wurtzite cadmium monoxide, La replacing Cd (La_{Cd}), 1/18 substitution / DFT-PBE / computed HOMO-LUMO gap 0.000 eV
Ge2WCrTe6 [R3], nanosheet, 2 ML / PBE+D3(BJ) / average nearest-neighbor distance 2.605 Å / thickness t measured between outermost atomic centres 9.906 Å / average layer-to-layer distance 6.460 Å
ordered Zr0.5Ti0.5Si2 [Amm2] / SevenNet-l3i5 (machine-learned potential) / formation energy per atom -0.63 eV per atom
(110) zinc-blende aluminium nitride surface, film thickness 4.7 Å / PBE0@PBE / ionization potential (IP) 6.48 eV; vs observed: AlN (P63mc): ionisation energy = 9.5 eV (air-exposed epitaxial film, unchanged after sputter and anneal, synchrotron ARUPS)
SrI2 (strontium diiodide) [Pnma], (100) surface plane, film thickness 12.6 Å / PBE+D4 / ionization potential (IP) 6.34 eV
stishovite (silicon(IV) oxide) [P4_2/mnm], (001) surface plane, film thickness 4.0 Å / DFT-PBEsol / ionization potential (IP) 6.95 eV; vs observed: SiO2 (amorphous): ionisation energy = 9.4 eV
Ga2Al2N3As [P3m1], Fe replacing Ga (Fe_{Ga}) (4-fold site), 1/8 substitution / DFT-r2SCAN / electronic DOS in a window of about ±0.4 eV centered on the Fermi energy 0.155 states/eV per atom / spin polarisation in the vicinity of the Fermi level -53.58 % / total magnetic moment per cell 3.864 μ_B / largest local spin magnetic moment μ_spin 3.427 μ_B
(010) CdZn2Se3 surface [Imm2], film thickness 12.5 Å / PBE0@PBE / computed smallest direct gap 2.880 eV
(100) beta-elemental tin surface [I4_1/amd], film thickness 14.5 Å / PET-OMat-S (machine-learned potential) / γ_surf 0.37 J m-2; vs observed: Sn (I41/amd): mean surface energy = 0.68 J/m² (solid at melting point)
TiO (titanium(II) oxide) [P-62m] / DFT (LDA) (remark: doubtful: it includes the strain energy of another functional's geometry) / formation energy per atom -2.97 eV per atom; vs observed: TiO (cubic, Fm-3m): formation enthalpy = -519.7 kJ/mol, or -2.693 eV/atom (298 K)
CuCo2BiO4 [P-1], Pd replacing Cu (Pd_{Cu}), 1/4 substitution / DFT-PBEsol (remark: doubtful) / electronic DOS in a window of about ±0.4 eV centered on the Fermi energy 0.354 states/eV per atom
Y2Ge2O7 [C2/m], Hf substituting for Y, 1 in 6 / DFT-PBEsol / lattice parameter a 6.994 Å / lattice parameter b 8.932 Å / lattice constant c 4.933 Å / doped-site bond distance d_avg, averaged over the 6 nearest neighbours 2.077 Å / change in cell volume per atom -2.093 %
polar orthorhombic hafnium(IV) oxide [Pca2_1], N replacing O (N_{O}) (3-fold site), 1/16 substitution / MACE-MPA-0 (machine-learned potential) / substitution energy 5.15 eV
CrTiHfN3 [I4mm], (110) surface, 4.3 Å film / DFT (LDA) / vacuum work function 2.89 eV
LaBN2 [P-1], neutral B vacancy (V_{B}) (site 1 of 3), 24-atom simulation cell, with respect to the elemental phases / RPBE+D3 (remark: doubtful: it includes the strain energy of another functional's geometry) / formation energy E_f 5.36 eV
ordered ZnIn0.5AlGa0.5O4 [Cm] / DFT-PBE / average distance from Al to its 5 nearest neighbors 1.945 Å / average distance from Ga to its 5 nearest neighbors 1.936 Å
(100) ordered ReSi0.5Ge0.5 surface [P2_1], film thickness 14.6 Å / DFT-PBEsol / electronic DOS in a window of about ±0.2 eV centered on the Fermi energy 0.695 states/eV per atom
PbZnS2 [Cm] / DFT-PBEsol / lattice parameter a 12.89 Å / lattice parameter b 3.748 Å / lattice constant c 4.022 Å / mass density 5.768 g/cm3 / average nearest-neighbor distance 2.408 Å / β angle of the conventional unit cell 93.85 °
SrAg2Si2 [I4/mmm], neutral Si vacancy (V_{Si}), 25 atoms/cell / DFT-PBE / electronic DOS in a window of about ±0.4 eV centered on the Fermi energy 0.349 states/eV per atom
Ru3Pt [Pm-3m] / DFT-PBEsol / lattice parameter a 3.798 Å
ilmenite lithium metaniobate / DFT-PBEsol / formation energy per atom -2.61 eV per atom; vs observed: LiNbO3 (rhombohedral, R3c): formation enthalpy = -1342 kJ/mol, or -2.782 eV/atom (powder, 298 K, oxide melt solution calorimetry with thermochemical cycle)
ordered As2SSeBr1.5Cl0.5 [Pm] / PBE+D3(BJ) (remark: doubtful) / hole conductivity effective mass (directional harmonic mean) 1.775 m_0
(100) LaNiSi surface [I4_1md], film thickness 10.5 Å / DFT-PBE / γ_surf 1.27 J m-2
(10-10) Mg2SnS3 surface [P-3m1], film thickness 9.8 Å / DFT-PBEsol / γ_surf 0.78 J m-2